DFT results

orthorhombic yttrium orthoferrite (Pnma, no. 62), on the r2SCAN+U structure by G0W0 from r2SCAN => calculated bandgap energy 2.9 eV; vs measured: band gap = 2.6 eV
diantimony pentoxide (Sb₂O₅) (C2/c, no. 15) by SCAN => calculated bandgap energy 1.2 eV; vs measured: Sb2O5 (phase not stated): band gap = 3.0 eV (anodic passive film on the metal)
calcite-type VBO3 (R-3c), on the r2SCAN+U structure by PBEsol+DMFT at 600 K, paramagnetic => calculated bandgap energy 1.5 eV
Ca(OH)2 (P-3m1) by HSE => calculated bandgap energy 5.9 eV
EuKPSe₄ (P2₁/m, no. 11), on the r2SCAN+rVV10 structure by CAM-B3LYP => calculated bandgap energy 4.6 eV; vs measured: optical gap = 1.88 eV (at an unstated temperature)
barium chromate(V) (Ba₃Cr₂O₈) (R3̄m, no. 166) by HSE06+D3 => calculated bandgap energy 2.2 eV
MoAg₂I₄O₁₄ (C2/c, no. 15) by B3LYP => calculated bandgap energy 3.8 eV
Sn₄Ba₈S₁₅ (Pca2₁, no. 29), on the r2SCAN+rVV10 structure by B3LYP => calculated bandgap energy 3.2 eV; vs measured: band gap = 2.31 eV (orthorhombic)